Computed values

Calculations on Ag_Mg in MgV2O4 in #141 (1 of 4 replaced) with r2SCAN (remark: not the ground state) yield an electronic DOS in a window of about ±0.4 eV centered on the Fermi energy of 0.459 states/eV per atom, a DOS spin polarization near E_F of 99.90 %, a net magnetic moment of the simulation cell (spin only) of 15 Bohr magnetons and a largest local spin magnetic moment μ_spin of 1.565 Bohr magnetons.

With MACE-MPA-0 (machine-learned potential), we obtain for neutral v_Sb (site 1 of 2) in Ga7P2As3Sb2 in #1 (pure-element reservoirs, 28-atom supercell) a formation enthalpy of 2.04 eV.

Calculations on the (11-20) facet of Ti6GaN in #148 (slab thickness = 11.5 Å) with mBEEF yield a work function of 3.72 eV.

With HSE06, we obtain for the (0 0 1) facet of YFe4Sn6 in #121 (slab thickness = 9.4 Å) a work function of 4.61 eV.

Calculations on Cs4CuAgAs2 in #12 with SCAN (remark: doubtful: it includes the strain energy of another functional's geometry) yield a Cs2AgAs–Cs2CuAs mixing energy (Cmcm endmembers as reference) of 1.907 meV per atom.

Calculations on the (101) surface of scheelite-type LuVO4 in I41/a (9.0 Å film) with PBEsol yield a theoretical energy band gap of 2.94 eV. Experimentally, bulk LuVO4 (I41/amd) has a band gap of 3.87 eV (luminescence excitation spectra).

With OFR2, we obtain for FePd6Cu2 in #69 a magnetic moment per atom of 0.51 μB per atom.

With r2SCAN+D4, we obtain for neutral v_As (4-fold site) in AlB3P2As2 in #156 (32-atom simulation cell) an electronic DOS in a window of about ±0.4 eV centered on the Fermi energy of 0.158 states/eV per atom.

Calculations on Ba2LaTi2O7 in #139 with PBEsol+DMFT yield a largest local d moment surviving at long times in the paramagnet of 0.207 Bohr magnetons and a largest unscreened (instantaneous) d-shell local moment of 1.253 Bohr magnetons.

Calculations on Ni2GaS3 in Cc with r2SCAN yield an a of 6.338 angstrom, a lattice parameter b of 10.89 angstrom, a lattice parameter c of 6.267 angstrom, a ρ of 4.622 g/cm^3, an average nearest-neighbor distance ⟨d_NN⟩ of 2.199 angstrom and a lattice parameter β (conventional cell) of 109.7 degrees.

With PBEsol, we obtain for the (110) surface of Co2NiCu2 in I4mm (5.2 Å film) an electronic DOS in a window of about ±0.2 eV centered on the Fermi energy of 1.284 states/eV per atom, a DOS spin polarization near E_F of -73.67 % and a largest local spin magnetic moment μ_spin of 1.891 Bohr magnetons.

With LDA, we obtain for Ta_Nb (5-fold site) in Ba2Nb5O9 in #123 (1 of 10 replaced) (remark: doubtful: it includes the strain energy of another functional's geometry) a substitutional energy of -0.08 eV.

With PBEsol+DMFT, we obtain for S substituting for N (site 1 of 3) in Hf3Cr2C2N3 in R3m (1 in 12) a largest local d moment surviving at long times in the paramagnet of 2.050 Bohr magnetons and a largest unscreened (instantaneous) d-shell local moment of 2.613 Bohr magnetons.

With DD-r2SCANH, we obtain for zircon-type GdVO4 a theoretical largest eigenvalue gap in the neighborhood of the Fermi level of 5.245 eV, a theoretical energy separation between the highest filled and lowest empty states of 5.245 eV and a largest local spin magnetic moment μ_spin of 6.959 Bohr magnetons.

Calculations on a neutral Ni vacancy (next to 4 Fe, 4 Ni, 2 Pd and 2 Pt) in Fe3Pt4PdNi4 in Pm (24-atom cell) with WC yield an electronic DOS in a window of about ±0.4 eV centered on the Fermi energy of 0.903 states/eV per atom, a DOS spin polarization near E_F of -49.74 %, a net magnetic moment of the simulation cell (spin only) of 27.23 Bohr magnetons and a largest local spin magnetic moment μ_spin of 3.216 Bohr magnetons.

With r2SCAN, we obtain for Cr_Te (3-fold site) in β-As2Te3 (1 of 21 replaced) (remark: doubtful: it includes the strain energy of another functional's geometry) a substitutional energy of 0.56 eV.

Calculations on TaMo2WS8 in Imm2 with r2SCAN+D3(BJ) yield an average bond length from W to its 6 closest atoms of 2.410 angstrom.

Calculations on Ga2AlBN4 in #111 with HSE06 yield an a of 4.244 angstrom and a lattice parameter c of 4.239 angstrom.

Calculations on neutral v_Ga (site 2 of 3) in InGa3Al3N7 in #160 (42-atom simulation cell) with HSE06 (remark: doubtful) yield a theoretical largest eigenvalue gap in the neighborhood of the Fermi level of 0.646 eV.

With PET-MAD-S 1.6 (machine-learned potential), we obtain for the (0001) surface of Ca2Pd6Sn in P-3m1 (6.0 Å film) a surface energy σ of 1.07 J/m².

With HSE06, we obtain for neutral Zn_Ca in Ca2AgZn4Ge3 in #115 (30-atom simulation cell) an electronic DOS in a window of about ±0.4 eV centered on the Fermi energy of 0.207 states/eV per atom.

Calculations on the (1 1 0) facet of ZrAg4 in #87 (slab thickness = 4.6 Å) with HSE06 yield a theoretical energy band gap of 0.00 eV.

Calculations on the (1 1 0) facet of TaRhCuGa in #216 (slab thickness = 4.3 Å) with SevenNet-l3i5+D3(BJ) (machine-learned potential) yield a surface energy σ of 1.93 J/m².

Calculations on Cs4F3Br in #47 with LDA yield a largest normal-mode wavenumber at the simulation cell's Brillouin-zone center of 226.0 1/cm.